{"compound": "hexagonal HfMnAs2", "space_group": "P-6m2", "method": "DFT (r2SCAN)", "resistivity × MFP, worst axis [×10⁻¹⁶ Ω m²]": 58.7}
{"compound": "monoclinic Mg8Ni2Pd", "space_group": "C2/m", "method": "DFT (r2SCAN)", "imaginary part of the interband dielectric function at 3 eV": 8.7, "imaginary part of the interband dielectric function at 5 eV": 3.1}
{"compound": "monoclinic C6H4CaN2O5", "space_group": "P2_1/c", "method": "r2SCAN+rVV10", "mean net atomic charge of Ca from Bader analysis [e]": 1.67, "mean net atomic charge of C from Bader analysis [e]": 0.98, "mean net atomic charge of O from Bader analysis [e]": -1.29, "mean net atomic charge of N from Bader analysis [e]": -1.30, "mean net atomic charge of H from Bader analysis [e]": 0.38}
{"compound": "Cs2CaZn2O4", "space_group": "C2/m", "method": "DFT (r2SCAN)", "principal component of the electric field gradient at the cesium site [×10²¹ V/m²]": -8.20, "asymmetry parameter of the electric field gradient at Cs": 0.28, "Cs quadrupolar coupling constant CQ (absolute value) [MHz]": 0.680, "frequency of the uppermost Cs NQR line [MHz]": 0.145, "principal component of the electric field gradient at the calcium site [×10²¹ V/m²]": 6.21, "asymmetry parameter of the electric field gradient at Ca": 0.38}
{"compound": "Fr2Ag2ZrTe4", "space_group": "C222", "method": "r2SCAN+rVV10", "VB1–VB2 splitting [eV]": 0.32}
{"compound": "tetragonal ordered Rb0.5K0.5InPb", "space_group": "P4mm", "method": "DFT (r2SCAN)", "mean Bader atomic volume of rubidium [Å^3]": 32.7, "mean Bader atomic volume of potassium [Å^3]": 25.8, "mean Bader atomic volume of indium [Å^3]": 30.1, "mean Bader atomic volume of lead [Å^3]": 49.9}
{"compound": "monoclinic CaAu8Ga2", "space_group": "C2/m", "method": "DFT (r2SCAN)", "resistivity × MFP, worst axis [×10⁻¹⁶ Ω m²]": 19.5}
{"compound": "monoclinic CrV2Te2Se4", "space_group": "Pc", "method": "r2SCAN+rVV10", "N(EF) with SOC [per eV per atom]": 0.24}
{"compound": "Ni3VSb2(PO4)6", "space_group": "R3", "method": "r2SCAN+U", "5p orbital population per Sb atom (occupied states)": 1.3, "Sb 5p-band center vs. VBM (occupied states) [eV]": -5.39, "3p orbital population per P atom (occupied states)": 1.0, "P 3p-band center vs. VBM (occupied states) [eV]": -5.63, "2p orbital population per O atom (occupied states)": 5.0, "O 2p-band center vs. VBM (occupied states) [eV]": -3.62}
{"compound": "monoclinic BiInAl2Se6", "space_group": "C2/c", "method": "r2SCAN+rVV10 shifted to the HSE06 gap", "n(589 nm) at 16° from c": 3.27, "RI at 589 nm (along b)": 3.36, "principal refractive index at 589 nm (27° from a)": 3.69}
{"compound": "trigonal ScCu2AgGa2", "space_group": "P-3m1", "method": "DFT (r2SCAN)", "mean net atomic charge of Sc from Bader analysis [e]": 1.55, "mean net atomic charge of Cu from Bader analysis [e]": -0.43, "mean net atomic charge of Ag from Bader analysis [e]": -0.32, "mean net atomic charge of Ga from Bader analysis [e]": -0.19}
{"compound": "orthorhombic ErPtAl", "space_group": "Pnma", "method": "DFT (r2SCAN)", "mean Bader atomic volume of erbium [Å^3]": 15.4, "mean Bader atomic volume of platinum [Å^3]": 33.0, "mean Bader atomic volume of aluminum [Å^3]": 8.9}
{"compound": "tetragonal TiRu4Sn3", "space_group": "I4/mmm", "method": "DFT (r2SCAN)", "ε′(633 nm)": 18, "ε″(633 nm)": 20}
{"compound": "monoclinic CoCr3(PO4)4", "space_group": "Pm", "method": "r2SCAN+U", "stiffness matrix element C46 [GPa]": 1.5}
{"compound": "RhF3", "space_group": "R-3c", "method": "DFT (r2SCAN)", "cell volume per atom [Å³ per atom]": 11.7, "lab value": "volume 11.64 Å³/atom (diffraction)"}
{"compound": "monoclinic Ba2CuCl6", "space_group": "P2_1/c", "method": "r2SCAN+U+rVV10", "magnetization M [μB/atom]": 0.11}
{"compound": "Pt2GaSi2", "space_group": "P63/mmc", "method": "DFT (r2SCAN)", "wavelength at the reflectance minimum [nm]": 520, "dip reflectivity R_dip [%]": 38}
{"compound": "cubic Sc12Co6Si", "space_group": "Im-3", "method": "DFT (r2SCAN)", "cell volume per atom [Å³ per atom]": 18.5}
{"compound": "NaInP2O7", "space_group": "C2", "method": "DFT (r2SCAN)", "ΔHf [eV atom⁻¹]": -2.35}
{"compound": "Ba2ScGaSe5", "space_group": "Cmc21", "method": "r2SCAN+rVV10", "energy above the ground-state hull [meV/atom]": 4, "atomization energy per atom [eV atom⁻¹]": 4.66, "volumetric mass density [g/cm³]": 5.18}
{"compound": "tetragonal MgZn12", "space_group": "I4/mmm", "method": "DFT (r2SCAN)", "unscreened plasma energy of the conduction electrons [eV]": 6.78, "lowest bare plasma energy over all polarisations [eV]": 6.38, "lowest plasmon excitation energy [eV]": 11.85, "quasi-static Q_LSPR (−ε1/ε2) at 633 nm": 1.0, "solar-weighted absorptance of an optically thick sample [%]": 18, "luminous transmittance of a 10 nm thick film [%]": 11}
{"compound": "monoclinic TiNb5C4", "space_group": "C2/m", "method": "DFT (r2SCAN)", "mean net atomic charge of Ti from Bader analysis [e]": 1.75, "mean net atomic charge of Nb from Bader analysis [e]": 1.16, "mean net atomic charge of C from Bader analysis [e]": -1.89}
{"compound": "tetragonal Rb2NaMg2H7", "space_group": "I4/mmm", "method": "r2SCAN + spin-orbit coupling", "magnitude of the valence-band spin splitting [meV]": 0.00, "coefficient α of the SOC-induced valence-band spin splitting [eV Å]": 0.00, "spin splitting ΔCB [meV]": 0.00, "coefficient α of the linear-in-k spin splitting in the conduction band [eV Å]": 0.00}
{"compound": "tetragonal Ti2Ni2PdPtAl2", "space_group": "P-4m2", "method": "DFT (r2SCAN)", "mean net atomic charge of Ti from Bader analysis [e]": 1.50, "mean net atomic charge of Ni from Bader analysis [e]": -0.94, "mean net atomic charge of Pd from Bader analysis [e]": -1.92, "mean net atomic charge of Pt from Bader analysis [e]": -2.50, "mean net atomic charge of Al from Bader analysis [e]": 1.65}
{"compound": "HfZr2B6", "space_group": "P6/mmm", "method": "DFT (r2SCAN)", "average imaginary part of the interband relative permittivity (800–2500 nm)": 25}
{"compound": "MoMnAl2", "space_group": "P4mm", "method": "DFT (r2SCAN)", "calculated energy gap [eV]": 0.00}
{"compound": "monoclinic Pd8ZnBi2", "space_group": "C2/m", "method": "DFT (r2SCAN)", "average imaginary part of the interband relative permittivity (800–2500 nm)": 47}
{"compound": "HoYSe2Br2", "space_group": "Pmm2", "method": "r2SCAN+rVV10", "in-plane electron effective mass [m0]": 0.98, "electron DOS effective mass [m0]": 1.6, "effective density of states in the conduction band at 300 K [per cm³]": 4.9e+19, "energy separation to the next conduction band [eV]": 0.04, "effective mass of a hole (m*h) [m0]": 0.79, "intralayer hole effective mass [m0]": 0.53}
{"compound": "orthorhombic FeNiPd4", "space_group": "Cmmm", "method": "DFT (r2SCAN)", "magnetization M [μB/atom]": 0.92}
{"compound": "orthorhombic MgZrZn6", "space_group": "Amm2", "method": "DFT (r2SCAN)", "imaginary part of the interband dielectric function at 0.5 eV": 70, "imaginary part of the interband dielectric function at 0.75 eV": 40, "imaginary part of the interband dielectric function at 1 eV": 34, "imaginary part of the interband dielectric function at 1.25 eV": 31, "imaginary part of the interband dielectric function at 1.5 eV": 30, "imaginary part of the interband dielectric function at 2 eV": 26}
{"compound": "orthorhombic Tb2CuGe6", "space_group": "Amm2", "method": "DFT (r2SCAN)", "ε′(633 nm)": -5.4, "ε″(633 nm)": 24}
{"compound": "monoclinic Sr2TiSnO6", "space_group": "C2/m", "method": "DFT (r2SCAN)", "hole effective mass along the b axis [m0]": 1.2, "hole effective mass along c [m0]": 1.3, "mh* (⊥ bc plane) [m0]": 12}